SevenNet-l3i5 (machine-learned potential) run on monoclinic CoAgTe4 (P2/m), under 0.5 GPa pressure (remark: without LO-TO splitting) finished: maximum zone-center phonon frequency (no LO-TO splitting) = 230 cm⁻¹
DFT (r2SCAN) run on rhombohedral Pb5S3Se2 (R-3m), ε_[0001] = -4.5%, uniaxial (remark: without LO-TO splitting) finished: maximum zone-center phonon frequency (no LO-TO splitting) = 229 cm⁻¹
hybrid DFT (HSE06) run on monoclinic Al3BNP3 (Cm) (remark: without LO-TO splitting) finished: maximum zone-center phonon frequency (no LO-TO splitting) = 725 cm⁻¹
HSE06+D3 run on ZrS2 (P63mc), -4.5% biaxial strain in the (0001) plane (remark: without LO-TO splitting) finished: maximum zone-center phonon frequency (no LO-TO splitting) = 397 cm⁻¹; vs expt.: unstrained ZrS2 (1T trigonal, P-3m1): highest zone-centre phonon 334 cm⁻¹ (300 K, micro-Raman spectroscopy)
PBEsol+D3(BJ) run on CsRb2P (Fm-3m), on the lattice of CsRb2As (remark: without LO-TO splitting) finished: maximum zone-center phonon frequency (no LO-TO splitting) = 114 cm⁻¹
hybrid DFT (HSE06) run on BaSrAu2P2 (P-3m1), on the lattice of BaSrAg2P2 (remark: without LO-TO splitting) finished: maximum zone-center phonon frequency (no LO-TO splitting) = 174 cm⁻¹
HISS run on tetragonal SrPdAl3 (I4mm), under +3.38% shear between [001] and [110] (remark: without LO-TO splitting) finished: maximum zone-center phonon frequency (no LO-TO splitting) = 295 cm⁻¹
PET-OMat-S+D3(BJ) (machine-learned potential) run on Sc2In2AlN5 (R-3m) (remark: without LO-TO splitting) finished: maximum zone-center phonon frequency (no LO-TO splitting) = 655 cm⁻¹
DFT (PBEsol) run on tetragonal Mg5S4Te (I-4m2), (001) in-plane biaxial strain of +0.75% (remark: without LO-TO splitting) finished: maximum zone-center phonon frequency (no LO-TO splitting) = 374 cm⁻¹
r2SCAN+D3(BJ) run on trigonal Sn4TiS4Se6 (P3m1), under 1 GPa pressure (remark: without LO-TO splitting) finished: maximum zone-center phonon frequency (no LO-TO splitting) = 343 cm⁻¹
DFT (r2SCAN) run on orthorhombic Li2InCl3 (Immm) (remark: without LO-TO splitting) finished: maximum zone-center phonon frequency (no LO-TO splitting) = 347 cm⁻¹
DFT (PBEsol) run on cubic CoIn (Pm-3m), at the lattice parameters of RhIn (remark: without LO-TO splitting) finished: maximum zone-center phonon frequency (no LO-TO splitting) = 159 cm⁻¹
hybrid DFT (HSE06) run on trigonal PbAg2Se2 (P-3m1) (remark: without LO-TO splitting) finished: maximum zone-center phonon frequency (no LO-TO splitting) = 158 cm⁻¹
DFT (PBEsol) run on L12 HfPt3 (Pm-3m) (remark: without LO-TO splitting) finished: maximum zone-center phonon frequency (no LO-TO splitting) = 169 cm⁻¹
DFT (PBEsol) run on monoclinic Cs3RbAu2As2 (Pm), at the lattice parameters of Cs3RbAu2Sb2 (remark: without LO-TO splitting) finished: maximum zone-center phonon frequency (no LO-TO splitting) = 194 cm⁻¹
DFT (PBEsol) run on triclinic Al3GaO4 (P1), ε_[001] = +2.4%, uniaxial (remark: without LO-TO splitting) finished: maximum zone-center phonon frequency (no LO-TO splitting) = 715 cm⁻¹